tetra-auricupride (CuAu): calculated and measured properties

Formation energy. In the lab it is -18 kJ/mol, or -0.0932 eV per atom (formation enthalpy, at 320 K, by liquid tin solution calorimetry). Calculations give -0.047 eV/atom with MACE-MPA-0 (machine-learned potential), -0.047 eV/atom with PET-MAD-S 1.6 (machine-learned potential), -0.062 eV/atom with GGA-PBEsol, -0.066 eV/atom with PET-OMat-S (machine-learned potential), -0.055 eV/atom with r²SCAN, -0.045 eV/atom with SevenNet-0 (machine-learned potential), -0.08 eV/atom with the RPA on formation and cohesion (on PBEsol's orbitals), -0.061 eV/atom with DFT-LDA, -0.055 eV/atom with r2SCAN+rVV10, -0.09 eV/atom with HSE, -0.046 eV/atom with SevenNet-l3i5 (machine-learned potential), -0.059 eV/atom with PET-OMAD-S (machine-learned potential), -0.056 eV/atom with GGA-PBE and -0.075 eV/atom with RPA@r2SCAN.

Lattice constant c. Experiment gives 3.67 Å (diffraction). Calculations give 3.57 Å with r²SCAN, 3.631 Å with GGA-PBE and 3.565 Å with GGA-PBEsol.

Volume. Measurements give 14.39 Å³/atom (diffraction). Calculations give 15.11 Å³/atom with optB88-vdW, 14.82 Å³/atom with HSE, 14.28 Å³/atom with WC, 14.83 Å³/atom with HSE12, 14.17 Å³/atom with revTPSS, 14.97 Å³/atom with CHGNet 0.3.0 (machine-learned potential), 14.2 Å³/atom with mBEEF, 15 Å³/atom with GGA-PBE, 14.21 Å³/atom with GGA-PBEsol, 14.53 Å³/atom with r²SCAN, 14.52 Å³/atom with vdW-DF3-opt2, 14.43 Å³/atom with EAM (force field), 15.01 Å³/atom with SevenNet-0 (machine-learned potential) and 13.78 Å³/atom with DFT-LDA.

Lattice constant a. In the lab it is 2.8 Å (X-ray diffraction). Calculations give 2.824 Å with GGA-PBEsol, 2.852 Å with r²SCAN and 2.858 Å with GGA-PBE.